Computed values

r2SCAN+rVV10 run on Ca₄SiGeO₈ in Cmmm finished: calculated smallest direct gap = 4.791 eV
DD-RSH-CAM run on HgInTeI in P3m1 finished: calculated smallest direct gap = 1.715 eV
HSE06 hybrid DFT run on Mg₂YPO₆ in R3 finished: calculated smallest direct gap = 6.905 eV, hole mass (harmonic mean over directions) = 5.827 m_e
HSE06 hybrid DFT run on PbZn2SeTe2 in P3m1, at 2 GPa finished: calculated smallest direct gap = 1.258 eV
CAM-B3LYP run on Ga₆Al₂Se₅S₃ in P3m1, at 2 GPa finished: calculated smallest direct gap = 4.944 eV
DFT (PBEsol) run on delafossite AgInO₂ in R-3m finished: calculated smallest direct gap = 0.999 eV [lab value: smallest direct gap 3.0 eV (3-layer polytype, powder, diffuse reflectance)]
HLE17 run on CaZrNb₂O₈ in I-4m2, [110], [001] shear strain component = +3% finished: calculated smallest direct gap = 3.505 eV
TASK run on AlBiO3 in C2/m finished: calculated smallest direct gap = 4.023 eV
HSE06 hybrid DFT run on Zr₂PtNiSi₂ in R3m finished: calculated smallest direct gap = 1.728 eV, hole mass (harmonic mean over directions) = 0.673 m_e
DD-r2SCANH run on C₂H₈ClNOGe in P-1, at 4.5 GPa finished: calculated smallest direct gap = 7.435 eV
MS-PBEl run on CdZn₃Se₄ in I-42m finished: calculated smallest direct gap = 1.325 eV [lab value: CdZn3Se4 (alloy, F-43m): band gap 2.46 eV (film, 15 K, photoluminescence)]
HSE06+D3 run on In₄Te₂SeS in R3m, biaxially strained by +0.75% in the (0001) plane finished: calculated smallest direct gap = 0.868 eV, energy relative to the unstrained cell = 0.801 meV/atom, mean in-plane stress, positive in tension = 0.516 GPa
HSE06 hybrid DFT run on Pb2HgO2Cl2 in C2/m, +2.4% biaxial strain in the (010) plane, other dimensions held finished: calculated smallest direct gap = 3.685 eV, median energy of the optical transitions = 7.377 eV
DFT (PBEsol) run on GeSi₇ in I-42m finished: calculated smallest direct gap = 0.558 eV
DD-PBE0 run on AgAlGeO₄ in I-4 finished: calculated smallest direct gap = 3.419 eV
HSE06 hybrid DFT run on Mg₃Zn₄STe₆ in R3m finished: calculated smallest direct gap = 2.325 eV
sX-LDA run on BiAs₂Te₃ in P-3m1, [1-100], [0001] shear strain component = +2.4% finished: calculated smallest direct gap = 0.187 eV
r2SCAN+rVV10 run on ZrTiPd₂Si₂ in R3m, biaxially strained by +2.4% in the (11-20) plane finished: calculated smallest direct gap = 1.184 eV
DD-r2SCANH run on K₂MgCl₂I₂ in I4/mmm, at 1.5 GPa finished: calculated smallest direct gap = 6.389 eV
r2SCANh run on SrCaPb in Pnma finished: calculated smallest direct gap = 0.932 eV
mTASK run on Sr₃CaO₄ in Cmmm finished: calculated smallest direct gap = 5.426 eV
HSE06 hybrid DFT run on NiAs-type MgTe in P63/mmc, -1% uniaxial strain along [11-20] finished: calculated smallest direct gap = 2.825 eV, hole mass (harmonic mean over directions) = 0.315 m_e, energy relative to the unstrained cell = 0.504 meV/atom, uniaxial stress, positive in tension = -0.647 GPa [lab value: unstrained MgTe (zincblende, F-43m): band gap 3.4 eV (direct, low temperature)]
Hartree-Fock run on Na₃Ag₃Bi₂ in R-3m finished: calculated smallest direct gap = 5.169 eV
WC run on SrI₂ in P6₃/mmc finished: calculated smallest direct gap = 1.871 eV